optPBE-vdW predicts that PtRuO₄ (#65) (under 2 GPa pressure) has a computed band gap of 0.00 eV.
DFT (r2SCAN) gives BaCaAg2P2 (P-3m1) (remark: doubtful: the gap is so narrow that the bands may be inverted) a mean electron mass of 0.61 electron masses.
PET-OMAD-S (machine-learned potential) gives InBNP (#26) (remark: without LO-TO splitting) a top optical phonon of 886 cm⁻¹.
DFT-PBEsol gives V₅ZrO₃ (#157) a lowest optical phonon at the zone centre (negative if imaginary) of 67.88 cm⁻¹.
GAM predicts that CaNi3Al2 (P6/mmm) has a volume of 15.3 Å³ per atom.
hybrid DFT (HSE06) predicts that hexagonal WC (P-6m2) (+0.8% uniaxial strain along [0001]) (remark: without LO-TO splitting) has a top optical phonon of 640 cm⁻¹.
r²SCAN+D3(BJ)-ATM predicts that TaZr (#129) has a density of states within about 0.2 eV of the Fermi level of 1.241 states/eV per atom, a mean Fermi velocity of 4.060 10⁵ m/s, a Drude plasma energy (mean over directions) of 5.686 eV, a Drude plasma energy (in the basal plane) of 6.197 eV, a Drude plasma energy (along c) of 4.495 eV and a resistivity times mean free path, ρλ (mean over directions) of 7.253 10⁻¹⁶ Ω m².
HISS gives Al₄Ir₅Ge (#123) (-1% uniaxial deformation along [110]) a volume of 13.3 Å³ per atom.
DFT-PBEsol predicts that Co₂Ce₂Si₃Ge₃ (#5) has a density of states within about 0.4 eV of the Fermi level of 1.694 states/eV per atom, a shear modulus (Hill average) of 66.77 GPa, a Young's modulus (Hill average) of 169.8 GPa, a highest zone-centre vibration of the computed cell of 426.5 cm⁻¹, an energy of mixing from CeCoGe3 and CeCoSi3 in the I4mm structure of 4.899 meV/atom and a Poisson's ratio (Hill average) of 0.272.
DFT-PBEsol predicts that Cu₃Ir₂Pt (#187) (under biaxial strain of +0.75% in the (0001) plane) (remark: without LO-TO splitting) has a top optical phonon of 243 cm⁻¹.
TPSS predicts that HgLiRbF₆ (#149) (lattice fixed to that of KLiHgF₆) has a density of states within about 0.2 eV of the Fermi level of 1.060 states/eV per atom.
DFT (r2SCAN) predicts that Hf2N2Se (Immm) has an energy of formation of -1.86 eV per atom.
hybrid DFT (HSE06) gives Rh₂WMg (#123) (under biaxial strain of +1.5% in the (100) plane) (remark: doubtful) an energy relative to the unstrained cell of 7.829 meV/atom.
MS-PBEl gives Au4In7Sn (P-43m) an energy of formation of -0.30 eV per atom.
DFT (r2SCAN) gives Al₄PAsSb₂ (#160) (remark: without LO-TO splitting) a top optical phonon of 424 cm⁻¹.
BEEF-vdW predicts that TaNb3 (Cmcm) has a volume of 18.2 Å³ per atom.
hybrid DFT (HSE06) gives GaIn₄P₂Sb₃ (#160) a computed band gap of 0.00 eV.
DFT-PBEsol gives Mo₇Al (#123) an elastic constant C33 of 371.7 GPa, an elastic constant C44 of 101.9 GPa, a Poisson's ratio (Hill average) of 0.318, a longitudinal speed of sound in a polycrystal of 6.389 km/s, a transverse speed of sound in a polycrystal of 3.303 km/s and an elastic Debye temperature of 444.3 K.
DFT (LDA) gives ordered Sc₀.₅In₀.₅N (#12) a mean electron mass of 0.44 electron masses.
r²SCAN+D4 predicts that InS (R3m) (-3.6% biaxial strain in the (0001) plane) has an energy relative to the unstrained cell of 23.97 meV/atom and a mean in-plane stress, positive in tension of -4.146 GPa.
PBEsol+SOC gives ZnRhTi (#164) a density of states within about 0.2 eV of the Fermi level of 0.571 states/eV per atom.
TPSS predicts that AgLa2Y (P4mm) has a density of states within about 0.2 eV of the Fermi level of 1.423 states/eV per atom and a mean Fermi velocity of 2.710 10⁵ m/s.
DFT (r2SCAN) gives PbLi₂Br₄ (#12) a mean electron mass of 0.51 electron masses.
PBEsol+DMFT predicts that AgNi₆Sb (#187) has a largest lasting moment of a d shell in the paramagnet of 0.233 μB, a largest instantaneous moment of a d shell of 1.000 μB and a mass enhancement of the quasiparticles of 1.981.
rVV10 gives Sn₂AuIrMg₄ (#187) an energy of formation of -0.29 eV per atom.
DFT (LDA) predicts that GaInSTe₂ (#9) has a volume of 29.5 Å³ per atom.
SOGGA predicts that Zn₃SSe₂ (#156) has a computed smallest direct gap of 1.389 eV.
MACE-MPA-0 (machine-learned potential) predicts that Bi₂SnAu₃ (#69) has a volume of 25.7 Å³ per atom.
DFT-PBEsol predicts that AlTaO4 (F-43m) (remark: without LO-TO splitting) has a top optical phonon of 1057 cm⁻¹.
DFT (r2SCAN) gives AlSc₂N₃ (#11) a computed smallest direct gap of 0.814 eV.
r²SCAN+D3(BJ) predicts that rocksalt BeTe has a computed band gap of 0.00 eV. Experimentally, BeTe (zincblende, F-43m) has a band gap of 2.7 eV.
hybrid DFT (HSE06) gives PdV₂BaO₈ (#147) (under biaxial strain of +2% in the (112̄0) plane) a computed band gap of 3.32 eV.